{"formula": "CdHg4Te5 (11-20) surface", "sg": "R3m", "case": "6.9 Å slab", "xc": "LDA", "ionization energy [eV]": 5.11}
{"formula": "α-germanium(II) selenide", "sg": "Pnma", "case": "2D form, 2L", "xc": "HSE06@PBE", "ionization energy [eV]": 4.76, "measured": "GeSe (orthorhombic (GeS-type, Pnma)): ionisation energy = 5.47 eV (photoemission)"}
{"formula": "InGa2SbAs2 (11-20) surface", "sg": "P3m1", "case": "6.4 Å slab", "xc": "PBE", "ionization energy [eV]": 4.83}
{"formula": "muriate of potash", "case": "thin film exposing the (110) face, approximately 8 Å thick", "xc": "HSE06", "ionization energy [eV]": 6.39}
{"formula": "Ga2O3", "case": "(0001) film, about 9 Å thick, with Y for the outermost Ga", "xc": "PBE", "ionization energy [eV]": 2.46}
{"formula": "Ga5P2As2Sb (100) surface", "sg": "I-4m2", "case": "4.0 Å slab", "xc": "PBE", "ionization energy [eV]": 4.61}
{"formula": "LiBeAs (100) surface", "sg": "P4/nmm", "case": "5.6 Å slab", "xc": "SCAN", "ionization energy [eV]": 4.45}
{"formula": "Zr2Se3S", "sg": "Cm", "case": "2D form, 2L", "xc": "PBE0@PBE", "ionization energy [eV]": 6.44}
{"formula": "ZnSnAsP", "sg": "Cc", "case": "(010) surface, 4.1 Å film", "xc": "HSE06@PBE", "ionization energy [eV]": 5.64}
{"formula": "Pb5Se3Te2 (100) surface", "sg": "C2/m", "case": "6.4 Å slab", "xc": "LDA", "ionization energy [eV]": 4.89}
{"formula": "Bi2Se2Te", "case": "2D form", "xc": "PBEsol", "ionization energy [eV]": 5.94}
{"formula": "GaInO3", "sg": "R3c", "case": "(11-20) surface, 7.9 Å film", "xc": "WC", "ionization energy [eV]": 6.84}